DFT results

r2SCAN+U predicts that triclinic Cu3MgO14V4 [P1, no. 1] has a theoretical E_g^dir of 1.43 eV.
r2SCAN+U predicts that olivine LiNiO4P has a theoretical E_g^dir of 4.39 eV. Experiment gives it an optical gap of 5.1 eV (powder, main absorption edge in diffuse reflectance).
HSE06 predicts that monoclinic Al2BeN4Si [Pc, no. 7] has a theoretical E_g^dir of 6.55 eV, a calculated density of 3.28 g/cm³ and a ΔE vs. competing phases of 19 meV per atom.
HSE06 predicts that rhombohedral Ca4O6Pt [R-3c, no. 167] has a theoretical E_g^dir of 4.20 eV.
HSE06 predicts that tetragonal Pb3SnTe4 [P4/mmm, no. 123] has a theoretical E_g^dir of 0.65 eV and a theoretical E_g^SOC of 0.00 eV.
HSE06 gives tetragonal ordered CdTe0.25S0.75 [I-42m, no. 121] a theoretical E_g^dir of 1.82 eV.
r2SCAN gives monoclinic O12Re2Y5 [C2/m, no. 12] a theoretical E_g^dir of 0.28 eV.
HSE06 gives orthorhombic Ag2HgS4Si [Pmn2_1, no. 31] a theoretical E_g^dir of 1.68 eV.